First-principles data

BaCuSeF (space group P4/nmm)
functional: r²SCAN0
E_f: -2.41 eV/atom

orthorhombic YNiSi3 (space group Cmmm)
functional: BLYP
length of lattice vector a: 4.010 Å
cell parameter along the b axis: 21.196 Å
cell length c: 4.055 Å
measured: a = 3.93, b = 21.021, c = 3.96 Å (single crystal, single-crystal X-ray diffraction, on the paper's own axes)

alpha-NiS (space group P63/mmc)
functional: B3LYP
theoretical electronic band gap: 2.17 eV
measured: band gap = 0.15 eV (hexagonal NiAs-type, low-temperature phase, single crystal, optical reflectivity)

K2FeGe3Se8 (space group P21)
functional: DFT-PBE
E_f: -0.54 eV/atom

pyrite-type nickel disulphide
functional: DFT-HSE06
bulk modulus: 88 GPa
measured: bulk modulus = 109 GPa (vaesite, linear P-V fit to 4 GPa, static compression)

Ir3Ge7-type trimolybdenum heptaantimonide
functional: DFT-r2SCAN
E_f: 0.00 eV/atom

rhombohedral Na3Li(SO4)2·6H2O (space group R3c)
functional: BLYP
length of lattice vector a: 8.627 Å
cell length c: 30.920 Å
measured: a = 8.44, c = 30.19 Å

CsCl-type CsBr (space group Pm-3m)
functional: DFT-r2SCAN
bulk modulus: 15 GPa
measured: bulk modulus = 15.7 GPa (B2 (CsCl-type))

H-form phosphorus(V) oxide
functional: PET-MAD (a learned potential that was trained on r²SCAN), at its own relaxed structure and not DFT's
volume per atom: 15.2 Å³/atom
measured: volume = 14.48 Å³/atom (diffraction)

stibnite-type bismuth trisulfide
functional: B3LYP
theoretical minimum direct band gap: 2.49 eV
measured: Bi2S3 (Pnma): smallest direct gap = 1.7 eV (electrodeposited film)

lime (calcia)
functional: PET-OMat (a learned potential that was trained on PBE), at its own relaxed structure and not DFT's
E_f: -2.95 eV/atom
measured: formation enthalpy = -151.9 kcal/mol, or -3.294 eV/atom (rock-salt, 298 K)

sillenite Bi12GeO20
functional: DFT-r2SCAN
ε_inf: 5.67

penroseite (nickel diselenide)
functional: r²SCAN+D4
remark: in its own antiferromagnetic order
magnetic moment per atom: 0.00 μB/atom

perovskite potassium magnesium trifluoride (space group Pm-3m), r²SCAN-relaxed geometry
functional: DFT-HSE06
remark: on the structure from r²SCAN, of the electrons alone, at long wavelengths
optical index n: 1.41
optical anisotropy Δn: 0.000
measured: refractive index = 1.392 (at 589 nm)

perovskite barium zirconium trisulfide (space group Pnma)
functional: HSEsol
theoretical minimum direct band gap: 1.70 eV
measured: band gap = 1.81 eV (distorted perovskite, ceramic, 300 K, photoluminescence)

beta-selenium(IV) chloride
functional: r²SCAN+rVV10
volume per atom: 26.3 Å³/atom
measured: volume = 27.18 Å³/atom (diffraction)

hexagonal lutecium (space group P63/mmc)
functional: PBE+D3
c33: 102 GPa
c44: 33.9 GPa
c66: 34.6 GPa
measured: C33 = 81.83 GPa (hcp, single crystal, 198 K), C44 = 26.8 GPa (single crystal), C66 = 28.5 GPa (hcp, single crystal, 147.4 K)

kotoite-type trinickel diborate
functional: revPBE
static dielectric constant κ: 10.5

shandite-type Co3Sn2S2
functional: RPBE
longitudinal velocity of sound: 4.79 km/s
shear wave velocity: 2.72 km/s
θD: 355 K

gamma-silver tungsten oxide
functional: rev-vdW-DF2
theoretical electronic band gap: 1.57 eV
measured: band gap = 3.21 eV (powder, diffuse reflectance)

Be3Al2Si6O18 beryl
functional: optB86b-vdW
bulk modulus: 174 GPa
measured: bulk modulus = 181 GPa (beryl, single crystal, 298 K, adiabatic)

tetradymite-type Sb2Te2Se (space group R-3m)
functional: SCAN
length of lattice vector a: 4.212 Å
cell length c: 30.779 Å
measured: a = 4.178, c = 29.896 Å (rhombohedral tetradymite, 300 K, hexagonal setting, powder XRD)

chalcopyrite zinc tin diphosphide
functional: HSEsol
remark: of the electrons alone, at long wavelengths
optical index n: 3.12
optical anisotropy Δn: 0.00980

fcc gold
functional: DFT-r2SCAN
volume per atom: 17.5 Å³/atom
measured: volume = 16.96 Å³/atom (diffraction)

NdScO3 (space group Pnma)
functional: vdW-DF2
c33: 260 GPa
c44: 81.8 GPa
c66: 95.7 GPa

rutile MnF2 (space group P42/mnm)
functional: MS2
remark: without LO-TO splitting
highest Γ-point phonon frequency: 465 1/cm
measured: highest zone-centre phonon = 476 cm⁻¹ (rutile, single crystal, 298 K, B2g, highest Raman-active mode; infrared modes not listed, Raman scattering)

O'3-sodium nickelate
functional: revTPSS
modulus of elasticity in shear (isotropic): 70.9 GPa
aggregate Young's modulus: 179 GPa
isotropic transverse contraction ratio: 0.259
c11: 199 GPa
c12: 87.7 GPa
c13: 62.9 GPa

monoclinic TlAsS2 (space group P21/c), after r2SCAN+rVV10 structural relaxation
functional: DD-r²SCANH with spin-orbit coupling
theoretical electronic band gap: 2.31 eV
measured: band gap = 1.8 eV (lorandite)

body-centered cubic molybdenum
functional: AM05
c33: 504 GPa
c44: 109 GPa
c66: 109 GPa
measured: C44 = 110 GPa (bcc, single crystal, 298 K)

dimorphite (tetraarsenic trisulfide)
functional: DFT-PBEsol
modulus of elasticity in shear (isotropic): 4.61 GPa
aggregate Young's modulus: 11.5 GPa
isotropic transverse contraction ratio: 0.248
c11: 14.7 GPa
c12: 5.2 GPa
c13: 5.1 GPa

D88 Zr5Si3
functional: BLYP
volume per atom: 20.1 Å³/atom
measured: volume = 18.71 Å³/atom (diffraction)

KAg2PS4 (space group I-42m)
functional: PBE+D3
theoretical minimum direct band gap: 1.61 eV